## Zr$_{2}$AlAuO$_{6}$ (Pmm2)
PBEsol results
average volume per atom: 13.9 Å^3/atom

## Pt2GeSi (Pmn21), +1.5% uniaxial strain along [010]
PET-OMat-S (machine-learned potential) results
average volume per atom: 16.1 Å^3/atom

## Si6C5Ge (Cm), -4.5% biaxial strain in the (010) plane
PET-OMAD-S (machine-learned potential) results
average volume per atom: 11.0 Å^3/atom

## ZnPbSe$_{2}$ (P6$_{3}$mc)
rVV10 results
average volume per atom: 28.3 Å^3/atom

## Au2 Ge2 Nd1 (#139)
rSCAN results
average volume per atom: 20.7 Å^3/atom

## Sn$_{4}$Se$_{3}$S$_{5}$ (Cm), (001) in-plane biaxial strain of +2.25%
PBE+D3(BJ) results
average volume per atom: 24.2 Å^3/atom

## cubic BaZrO3 (Pm-3m), at 3 GPa
PET-OMat-S (machine-learned potential) results
average volume per atom: 14.9 Å^3/atom
observed: BaZrO3 (Pm-3m) at ambient pressure: volume 14.73 Å³/atom (diffraction)

## In2AlGaS6 (P-6m2)
SevenNet-0 (machine-learned potential) results
average volume per atom: 21.6 Å^3/atom

## WSSe (P-3m1)
LDA results
average volume per atom: 18.2 Å^3/atom

## Al$_{2}$GaInO$_{6}$ (R3)
SevenNet-0 (machine-learned potential) results
average volume per atom: 10.1 Å^3/atom

## NbHf$_{2}$TaGe$_{4}$ (Pmmm), (001) in-plane biaxial strain of +2.4%
PBE+D3(BJ) results
average volume per atom: 17.8 Å^3/atom

## Sb$_{2}$Se$_{3}$ (Pnma), (100) in-plane biaxial strain of +2%
LDA results
average volume per atom: 26.6 Å^3/atom
observed: unstrained Sb2Se3 (Pnma): volume 26.92 Å³/atom (diffraction)

## Co8Si3Ge (Pm), spins ferromagnetic
PBEsol results
average volume per atom: 10.5 Å^3/atom

## SiC (Cm)
PET-MAD-S 1.6 (machine-learned potential) results
average volume per atom: 11.2 Å^3/atom
observed: SiC (R3m): volume 10.35 Å³/atom (diffraction)

## ZnSnS$_{2}$ (P4/mmm)
LDA results
average volume per atom: 17.6 Å^3/atom

## Cd$_{5}$MgS$_{3}$Se$_{3}$ (P3m1)
PET-MAD-S 1.6 (machine-learned potential) results
average volume per atom: 26.6 Å^3/atom

## SiGe (Cm)
PET-MAD-S 1.6 (machine-learned potential) results
average volume per atom: 21.4 Å^3/atom

## BiPtY (F-43m)
PBEsol results
average volume per atom: 24.5 Å^3/atom

## alpha-cristobalite SiO2 (P41212), -0.75% biaxial strain in the (001) plane
PET-OMAD-S (machine-learned potential) results
average volume per atom: 14.6 Å^3/atom
observed: unstrained SiO2 (P41212): volume 14.27 Å³/atom (296 K, diffraction)

## In3Al2P5 (I-4m2), -1% biaxial strain in the (001) plane
PBEsol results
average volume per atom: 23.1 Å^3/atom

## RhMn$_{3}$N (Pm-3m), (001) in-plane biaxial strain of +3.6%
PBE results
remark: doubtful
average volume per atom: 11.2 Å^3/atom

## AlRuLa$_{2}$O$_{6}$ (Fm-3m)
LDA results
average volume per atom: 11.1 Å^3/atom

## AuInSb$_{2}$ (P3m1)
PBEsol results
average volume per atom: 31.0 Å^3/atom

## Ti$_{2}$ZrHfGe$_{4}$Si$_{4}$ (C222), [010] axis strained uniaxially by -0.75%
r2SCAN results
average volume per atom: 16.0 Å^3/atom